Computed values

Formula  Symmetry  Case  experimental value  Theory  Result
3R-WS2  -  +4.5% shear strain between [1-100] and [11-20]  unstrained WS2 (P63/mmc): thermal conductivity 53 W/(m K) (bilayer), thermal conductivity 124 W/(m K) (in the basal plane, 295 K)  r2SCAN+D3(BJ)  lowest optical phonon at the zone centre (negative if imaginary) 295.1 cm⁻¹; mean lattice thermal conductivity at 300 K 128.1 W/(m K); lattice thermal conductivity across the c axis at 300 K 190.5 W/(m K); mean lattice thermal conductivity at 300 K with a single isotope of each element 168.5 W/(m K)
Al3GaBAs5  R3m  +1.5% biaxial strain in the (0001) plane  -  DFT (PBEsol)  lowest optical phonon at the zone centre (negative if imaginary) 46.75 cm⁻¹
GaNi2Pd  P4/mmm  on the lattice of PdNi2Al  -  r2SCAN meta-GGA  lowest optical phonon at the zone centre (negative if imaginary) 126.0 cm⁻¹
CoAg2Sr2O2S2  I4/mmm  -  -  MACE-MPA-0 (machine-learned potential)  lowest optical phonon at the zone centre (negative if imaginary) 30.36 cm⁻¹
V2TaSn  Cmcm  -  -  MACE-MPA-0 (machine-learned potential)  lowest optical phonon at the zone centre (negative if imaginary) 78.38 cm⁻¹
rhombohedral InSe  -  +2.25% shear strain between [1-100] and [11-20]  -  PET-OMat-S+D3(BJ) (machine-learned potential)  lowest optical phonon at the zone centre (negative if imaginary) 32.31 cm⁻¹
LiCa2AgBr6  R3  +1.5% uniaxial strain along [1-100]  -  PET-OMat-S (machine-learned potential)  lowest optical phonon at the zone centre (negative if imaginary) 35.81 cm⁻¹
GeBi2Te4  R-3m  -1.5% uniaxial strain along [0001]  -  optPBE-vdW  lowest optical phonon at the zone centre (negative if imaginary) 15.47 cm⁻¹
ZnAgMgSr  R3m  -  -  DFT (PBEsol)  lowest optical phonon at the zone centre (negative if imaginary) 77.97 cm⁻¹; resistivity from phonons at 300 K (in the basal plane) 11.04 μΩ cm; resistivity from phonons at 300 K (along c) 19.94 μΩ cm; electron-phonon coupling constant λ 0.344; electrons' mean free path at 300 K 10.65 nm
MoGaO4F  P4/nmm  at 8 GPa  -  HSE12s  lowest optical phonon at the zone centre (negative if imaginary) -118.7 cm⁻¹
PtZnSb  F-43m  -  -  HSE06 hybrid DFT  lowest optical phonon at the zone centre (negative if imaginary) 130.3 cm⁻¹
Pb2CuNi  P-3m1  on the lattice of NiCuSb2  -  DFT-LDA  lowest optical phonon at the zone centre (negative if imaginary) 99.95 cm⁻¹
CuCd2Pt3  P-3m1  -  -  DFT (PBEsol)  lowest optical phonon at the zone centre (negative if imaginary) 37.01 cm⁻¹; resistivity from phonons at 300 K (in the basal plane) 6.553 μΩ cm; resistivity from phonons at 300 K (along c) 6.910 μΩ cm; electron-phonon coupling constant λ 0.243; electrons' mean free path at 300 K 14.33 nm
half-Heusler PdTiGe  -  -  -  revPBE0  lowest optical phonon at the zone centre (negative if imaginary) 208.1 cm⁻¹
Cu3K3P2  R-3m  at 4 GPa  -  HSE06 hybrid DFT  lowest optical phonon at the zone centre (negative if imaginary) 100.6 cm⁻¹
Sn3NiBa  I4mm  +2% biaxial strain in the (001) plane  -  r2SCAN meta-GGA  lowest optical phonon at the zone centre (negative if imaginary) 76.01 cm⁻¹